Calculations on La2C (space group P4/mmm, tetragonal) with SevenNet-0 (machine-learned potential) (remark: without LO-TO splitting) yield a top zone-centre optical mode of 188 cm⁻¹.
With r2SCAN, we obtain for half-Heusler ZrCoBi (+1% axial strain in the [110] direction) (remark: without LO-TO splitting) a top zone-centre optical mode of 218 cm⁻¹.
Calculations on HfSnPt2Se8 (space group P2/m, monoclinic) (+2.4% axial strain in the [100] direction) with MACE-MPA-0+D3(BJ) (machine-learned potential) (remark: without LO-TO splitting) yield a top zone-centre optical mode of 219 cm⁻¹.
With PET-OMAD-S (machine-learned potential), we obtain for Zn3PI3 (space group Pm, monoclinic) (remark: without LO-TO splitting) a top zone-centre optical mode of 381 cm⁻¹.
Calculations on MnCo (space group Pmma, orthorhombic) (at a pressure of 2 GPa) with MEAM (force field) (remark: without LO-TO splitting) yield a top zone-centre optical mode of 260 cm⁻¹.
Experimentally, CdTe (F-43m) has a highest zone-centre phonon of 141 cm⁻¹ (Raman scattering). Calculations on hexagonal CdTe with LDA (remark: without LO-TO splitting) yield a top zone-centre optical mode of 158 cm⁻¹.
In experiments on C (Fd-3m), the highest zone-centre phonon is 1332 cm⁻¹ (diamond, single crystal, T2g, Raman). With PBEsol, we obtain for diamond (C) (remark: without LO-TO splitting) a top zone-centre optical mode of 1306 cm⁻¹.
With r²SCAN+D3(BJ), we obtain for NiSe2 (space group P-3m1) (+1.2% biaxial strain in the (0001) plane) (remark: without LO-TO splitting) a top zone-centre optical mode of 270 cm⁻¹.
Calculations on ScTiO (space group P4/nmm, tetragonal) with PBEsol (remark: without LO-TO splitting) yield a top zone-centre optical mode of 453 cm⁻¹.
With MACE-MPA-0 (machine-learned potential), we obtain for TaCoIrAl (space group Pmmm, orthorhombic) (remark: without LO-TO splitting) a top zone-centre optical mode of 343 cm⁻¹.
With PBEsol, we obtain for In6PSb5 (space group P3m1, trigonal) (remark: without LO-TO splitting) a top zone-centre optical mode of 292 cm⁻¹.
With PET-MAD-S 1.6 (machine-learned potential), we obtain for BaAsF (space group Cmcm, orthorhombic) (+2% equibiaxial strain in (001)) (remark: without LO-TO splitting) a top zone-centre optical mode of 235 cm⁻¹.